{"compound": "Hf2CN", "space_group": "P4/mmm", "method": "WC", "density of states within about 0.2 eV of the Fermi level [states/eV per atom]": 0.221, "mean Fermi velocity [10⁵ m/s]": 8.989}
{"compound": "TaZrTi₂N₄", "space_group": "No. 12", "system": "constrained to the HfZrTi₂N₄ lattice", "method": "PBEsol", "density of states within about 0.2 eV of the Fermi level [states/eV per atom]": 0.418}
{"compound": "CuGaO2", "space_group": "I4mm", "system": "at 12 GPa", "method": "LDA", "remark": "doubtful: the average over energy may be far from the value at the Fermi level itself, and can even change the other way", "density of states within about 0.2 eV of the Fermi level [states/eV per atom]": 0.255}
{"compound": "LaYTe₆", "system": "free-standing 2D crystal", "method": "WC", "work function [eV]": 5.17}
{"compound": "CrCuSeTe", "space_group": "No. 156", "system": "+1.6% strain applied along the [0001] axis", "method": "MACE-MPA-0 (machine-learned potential)", "volume [Å³ per atom]": 20.0}
{"compound": "C15 HfNi₂", "space_group": "No. 227", "method": "PBEsol", "volume [Å³ per atom]": 13.2, "lab value": "volume = 13.72 Å³/atom (diffraction)"}
{"compound": "Pb₅STe₄", "space_group": "No. 139", "method": "r2SCAN", "electron effective mass [electron masses]": 0.23}
{"compound": "cristobalite-type AlPO₄", "space_group": "No. 82", "method": "r2SCAN", "elastic constant C13 [GPa]": 14.69, "elastic constant C33 [GPa]": 66.60, "elastic constant C44 [GPa]": 17.08, "Poisson's ratio (Hill average)": 0.104, "longitudinal speed of sound in a polycrystal [km/s]": 4.859, "transverse speed of sound in a polycrystal [km/s]": 3.229, "lab value": "AlPO4 (α-quartz type, P3121): Poisson's ratio = 0.09 (298 K, Hill average from single-crystal constants, ultrasonic pulse), longitudinal speed of sound = 5.29 km/s (298 K, Hill average from single-crystal constants, ultrasonic pulse), transverse speed of sound = 3.55 km/s (298 K, Hill average from single-crystal constants, ultrasonic pulse)"}